Calculated properties

compound	space group	system	theory	cell volume per atom [Å³/atom]	measured
CsCl-type TaMo	-	-	AM05	16.3	-
GeSiO3	Amm2	-	DFT (r2SCAN)	11.5	-
TiSnN2	R-3m	at 7.5 gigapascals	DFT (r2SCAN)	11.8	-
cadmium metasilicate	C2/m	biaxially strained by -4.5% in the (100) plane	MACE-MPA-0 (machine-learned potential)	13.3	unstrained CdSiO3 (P21/c): volume = 12.62 Å³/atom (293 K, diffraction)